First-principles data

Co3PdSi4 (space group R3) by PET-OMat-S (machine-learned potential) -> atomic volume 11.7 Å3/atom
BaScPd$_2$Ga$_2$ (space group P$\bar{3}$m1) by optB88-vdW -> atomic volume 22.1 Å3/atom
CaBeSbH (space group P3m1) by DFT (r2SCAN) -> atomic volume 17.4 Å3/atom
TiIrRhGa (space group I-4m2) by SOGGA -> atomic volume 13.9 Å3/atom
Pd$_2$CuSn$_4$ (space group R$\bar{3}$m) by DFT (PBEsol) -> atomic volume 20.4 Å3/atom
In$_5$AlN$_3$As$_3$ (space group P3m1) by PET-OMat-S (machine-learned potential) -> atomic volume 21.3 Å3/atom
D03 Fe$_3$Ge, +2.4% uniaxial strain along [111] by optB88-vdW -> atomic volume 11.8 Å3/atom [lab value: unstrained Fe3Ge (P63/mmc): volume = 12.21 Å³/atom (diffraction)]
PbSnSSe (space group R3m), +1.6% biaxial strain in the (0001) plane by PBE0-1/3 -> atomic volume 27.6 Å3/atom
LaNbS4 (space group P2/c) by r2SCAN+SOC -> atomic volume 23.7 Å3/atom
TiV$_3$Mo$_2$Ru$_2$N$_4$ (space group C2) by DFT (PBEsol) (remark: doubtful: it relaxed to a cell whose proportions differ from the given one's by over 8%) -> atomic volume 11.0 Å3/atom
Sr$_2$CaIn$_3$Bi$_6$ (space group C2/m) by HISS+SOC -> atomic volume 31.0 Å3/atom
CuInSSe (space group I2$_1$2$_1$2$_1$), -0.75% uniaxial strain along [001] by r2SCAN+SOC -> atomic volume 22.8 Å3/atom